InAgMg2Te4 in I-42m by r²SCAN (remark: without LO-TO splitting) => highest-frequency Γ mode without LO–TO splitting 254 cm⁻¹
CBrN in Pmmn, at 2 GPa by HSE06+D3 (remark: without LO-TO splitting) => highest-frequency Γ mode without LO–TO splitting 2339 cm⁻¹ [expt.: CBrN (Pmmn) at ambient pressure: highest zone-centre phonon = 2190 cm⁻¹ (polycrystal, 78 K, Raman)]
Mo3Ta4 in I4/mmm by HSE (remark: without LO-TO splitting) => highest-frequency Γ mode without LO–TO splitting 250 cm⁻¹
InMg3Ni2Rh2 in Fmmm, (100) in-plane biaxial strain of -1.5% by PET-MAD-S 1.6 (machine-learned potential) (remark: without LO-TO splitting) => highest-frequency Γ mode without LO–TO splitting 349 cm⁻¹
SrSnF6 in Fm-3m by GGA-PBEsol (remark: without LO-TO splitting) => highest-frequency Γ mode without LO–TO splitting 597 cm⁻¹
MgZn2S3 in Imm2 by GGA-PBEsol (remark: without LO-TO splitting) => highest-frequency Γ mode without LO–TO splitting 360 cm⁻¹
PtTa in Cmcm, (010) in-plane biaxial strain of -3% by GGA-PBEsol (remark: without LO-TO splitting) => highest-frequency Γ mode without LO–TO splitting 216 cm⁻¹
Fe2GaV in Fm-3m, -2.25% biaxial strain in the (001) plane by PET-MAD-S 1.6 (machine-learned potential) (remark: without LO-TO splitting) => highest-frequency Γ mode without LO–TO splitting 329 cm⁻¹